YCr(BO3)2 [R-3, No. 148] was studied in r²SCAN, where its E_form equals -2.94 eV per atom.
Within r²SCAN+rVV10, SbTeSe [C2/m, No. 12] is found to have an E_form of -0.15 eV per atom.
Within r²SCAN+rVV10, Ag2SnTeSe2 [Cmc2_1, No. 36] is found to have an E_form of -0.20 eV per atom.
Measurements on LiCoO2 (R-3m) find a formation enthalpy of -679.6 kJ/mol, or -1.761 eV/atom (powder, 300 K). Within r²SCAN, layered lithium cobalt oxide (spin-unpolarized) is found to have an E_form of -1.75 eV per atom.
Within r²SCAN+rVV10, ordered MgSe0.8S0.2 [Immm, No. 71] is found to have an E_form of -1.51 eV per atom.
As measured, CoTe2 (Pnnm) has a formation enthalpy of -19.5 kcal/mol (measured at 603-723 K, corrected to 298 K with estimated heat capacity change, emf cell). Within r²SCAN, orthorhombic cobalt ditelluride is found to have an E_form of -0.17 eV per atom.
LiSrB3S6 [Cc, No. 9] was studied in r²SCAN+rVV10, where its E_form equals -1.04 eV per atom.
Within r²SCAN, UCo5 intermetallic [R-3m, No. 166] is found to have an E_form of -0.02 eV per atom.